Within HSEsol, WPd2 [Immm] (+3% biaxial strain in the (001) plane) is found to have a wavenumber of the lowest-lying optical phonon at the Brillouin zone centre (negative if imaginary) of 103.6 cm^-1.
K2AgRhH6 [P-3m1] was studied in HISS, where its average volume per atom equals 15.4 Å³ per atom.
MgTl<sub>2</sub>S<sub>4</sub> [R-3m] was studied in SOGGA11-X, where its calculated minimum direct band gap equals 3.150 eV.
L10 AuCu [P4/mmm] (-1.6% uniaxial strain along [001]) was studied in HSE06, where its average volume per atom equals 14.8 Å³ per atom. In experiments on unstrained AuCu (P4/mmm), the volume is 14.39 Å³/atom (diffraction).
Within M11-L, YAuZnAl2 [I4mm] is found to have a density of electronic states g(E) within roughly 0.2 eV on either side of the Fermi level of 0.357 states/eV per atom.
Within PBEsol+DMFT, ZrTiClF<sub>5</sub> [I4mm] (remark: not the ground state) is found to have a max. long-lived d moment (PM state) of 1.949 μB and a highest instantaneous on-site magnetic moment of the d electrons of 2.028 μB.
Within HSE06, NiTa [P4/nmm] (remark: without LO-TO splitting) is found to have a highest optical phonon frequency at Γ of 232 cm^-1.
CaO3 [Aea2] was studied in mTASK, where its effective mass of electrons equals 1.77 m0.
Li3Sr3P2Sb [P-62m] was studied in PBEsol, where its directionally averaged hole effective mass (harmonic mean) equals 0.260 m0, its Voigt–Reuss–Hill shear modulus equals 32.27 GPa, its Young's modulus (Voigt–Reuss–Hill average) equals 77.35 GPa, its elastic stiffness coefficient c<sub>11</sub> equals 72.19 GPa and its elastic stiffness coefficient c<sub>12</sub> equals 21.62 GPa.
Within PBEsol, Be<sub>5</sub>Se<sub>2</sub>Te<sub>3</sub> [I-4m2] is found to have an incompressibility of 67 GPa.
Within PET-OMAD-S (machine-learned potential), NbSi4C5 [I-4m2] is found to have a heat of formation of -0.08 eV atom⁻¹.
Within r2SCAN+D3(BJ), Hg<sub>2</sub>Cd<sub>3</sub>S<sub>4</sub>Se [R3m] (+1% biaxial strain in the (0001) plane) is found to have a calculated bandgap energy of 0.27 eV.